Task: estimate the mBEEF result for Zn_Al (site 1 of 3) in Al5 As6 Ga1 [C222] (substituted fraction x = 1/10).
Answer: calculated width of the largest electronic gap close to EF 1.857 eV and calculated E_gap (HOMO-LUMO) 0.000 eV

Task: estimate the BEEF-vdW result for a (010) slab of Ge1 Si5 [P21/m] (hydrogen-terminated film, 7.7 Å thick).
Answer: EA 3.6 eV

Q: What does hybrid DFT (HSE06) give for a (10-11) slab of trititanium aluminide (Ti3Al) [P63/mmc] (6.7-Å-thick slab)?
A: The E_vac − EF is 4.0 eV.

Task: estimate the r2SCAN+SOC result for V_Rh^{×} in Nb1 Pt1 Rh1 Ru1 [Pmmm] (relative to the pure elements, supercell of 32 atoms) (remark: doubtful: it includes the strain energy of another functional's geometry).
Answer: formation energy E_f 2.8 eV

Q: What does r2SCAN+rVV10 give for a 2D sheet of vanadium(III) oxychloride (VOCl) [Pmmn] (layer count 1)?
A: The EA is 5.6 eV.

Q: What does BLYP give for Ru_Zn in kesterite-type CZTS (substituted fraction x = 1/5)?
A: The total magnetization of the cell is 0.002 μB and the largest local magnetic moment (spin contribution) is 0.001 μB.

Task: estimate the DFT (PBEsol) result for a (100) slab of Hf2 N3 Ti1 [P21/m] (10.8-Å-thick slab).
Answer: mean density of states in a window of roughly ±0.2 eV centred on EF 0.403 states/eV per atom

Q: What does DFT (r2SCAN) give for a (101) surface slab of Ga3 Zr5 (~7 Å thick, outermost Ga replaced by In)?
A: The mean density of states in a window of roughly ±0.2 eV centred on EF is 1.114 states/eV per atom.

Q: What does hybrid DFT (HSE06) give for S_Te (site 2 of 2) in Nb2 Te1 [C2/m] (substituted fraction x = 1/12)?
A: The energy of substitution is -1.0 eV.

Task: estimate the MACE-MPA-0 (machine-learned potential) result for Bi3 Cd2 Sb1 Sr4 [Cm].
Answer: volume per atom 35 Å3/atom

Q: What does DFT (PBEsol) give for Mn_Fe (next to 8 Fe) in Al1 Fe5 [C2/m] (substituted fraction x = 1/20)?
A: The energy of substitution is 0.3 eV.

Q: What does HISS give for a (11-20) slab of Al1 C1 Ti2 [R3m] (6.1-Å-thick slab)?
A: The calculated band-gap energy is 0.0 eV.
Experimentally, bulk Al1 C1 Ti2 (MAX phase) has a band gap of 0 eV (metallic, no gap).

Task: estimate the DFT (PBEsol) result for Al3 Ga2 Mg3 Pd1 [P31m].
Answer: mean density of states in a window of roughly ±0.4 eV centred on EF 0.348 states/eV per atom

Q: What does DFT (LDA) give for Sc2BiS [C2/m]?
A: The calculated band-gap energy is 0.0 eV.

Q: What does DFT (PBEsol) give for Hf4NbC2N3 [I4mm] (remark: without LO-TO splitting)?
A: The highest-frequency Γ mode without LO–TO splitting is 652 1/cm.

Task: estimate the r2SCAN+rVV10 result for Ga_Ge in Ba1 Ge1 Pd3 [Imma] (substituted fraction x = 1/6).
Answer: energy of substitution 0.0 eV

Task: estimate the DFT (r2SCAN) result for Y_i^{×} in B12 Ba1 Y1 [P4/mmm] (28-atom simulation cell).
Answer: maximum displacement of a host atom from its unrelaxed position 1.131 Å

Task: estimate the PET-OMat-S (machine-learned potential) result for ScAgHfS4 [Imma].
Answer: volume per atom 22 Å3/atom

Q: What does DFT (r2SCAN) give for a (110) slab of Mg2 Rh1 [I4/mmm] (6.7-Å-thick slab)?
A: The mean density of states in a window of roughly ±0.2 eV centred on EF is 0.439 states/eV per atom.

Task: estimate the DFT (PBEsol) result for a (110) surface slab of Co2 Mg1 Nb1 (~11 Å thick, outermost Mg replaced by In).
Answer: mean density of states in a window of roughly ±0.2 eV centred on EF 0.859 states/eV per atom, spin polarization near EF 3.49 % and largest local magnetic moment (spin contribution) 0.107 μB

Q: What does vdW-DF3-opt1 give for paraelectric antimony sulfoiodide?
A: The calculated width of the largest electronic gap close to EF is 1.570 eV and the calculated E_gap (HOMO-LUMO) is 1.570 eV.
Measurements on SbSI (Pnma) find an optical gap of 1.95 eV (paraelectric, 300 K, optical absorption edge).

Task: estimate the rev-vdW-DF2 result for AgF2 [Immm].
Answer: volume per atom 15 Å3/atom
As measured, AgF2 (Pbca) has a volume of 13.59 Å³/atom (diffraction).

Q: What does r2SCAN+D3(BJ) give for Hf1 Se3 Te3 Ti1 Zr1 [Cm]?
A: The volume per atom is 27 Å3/atom.

Task: estimate the hybrid DFT (HSE06) result for PtN2 [Pa-3].
Answer: calculated width of the largest electronic gap close to EF 2.408 eV and calculated E_gap (HOMO-LUMO) 2.408 eV

Q: What does r2SCAN+SOC give for Ta_Zr in Al6 Sc2 Zr1 [P6/mmm] (substituted fraction x = 1/6)?
A: The mean density of states in a window of roughly ±0.4 eV centred on EF is 0.360 states/eV per atom.

Q: What does DFT (r2SCAN) give for strontium disilicide (SrSi2) [R-3m]?
A: The mean density of states in a window of roughly ±0.4 eV centred on EF is 0.153 states/eV per atom.

Q: What does hybrid DFT (HSE06) give for a 2D sheet of germanium selenide (GeSe) [R-3m] (2-layer)?
A: The calculated band-gap energy is 0.9 eV.
As measured, GeSe (Pnma) has a band gap of 1.26 eV (nanostructure, 4 layers, diffuse reflectance).

Q: What does HSE06+D3(BJ) give for V_Hf^{×} (site 1 of 5) in Hf1 Se1 Te1 [P1] (30-atom simulation cell)?
A: The mean density of states in a window of roughly ±0.4 eV centred on EF is 0.228 states/eV per atom.

Q: What does r2SCAN+SOC give for Ra_Rb in Cu2 Rb2 S4 Zr1 [P-1] (substituted fraction x = 1/6)?
A: The energy of substitution is -0.8 eV.

Q: What does DFT (PBEsol) give for a neutral F vacancy (next to 2 Ca) in Rb2CaAgF6 [P4/mmm] (30-atom cell, from the pure elements)?
A: The formation energy E_f is 2.7 eV.

Task: estimate the HSE06+D3(BJ) result for Si_Ga in Ga1 O8 Pt3 [R-3m] (substituted fraction x = 1/4).
Answer: mean density of states in a window of roughly ±0.4 eV centred on EF 0.361 states/eV per atom

Q: What does hybrid DFT (HSE06) give for a (10-10) slab of Ag2 Ca1 In1 [P63/mmc] (8.2-Å-thick slab) (remark: doubtful: it includes the strain energy of another functional's geometry)?
A: The E_surf is 0.9 J/m^2.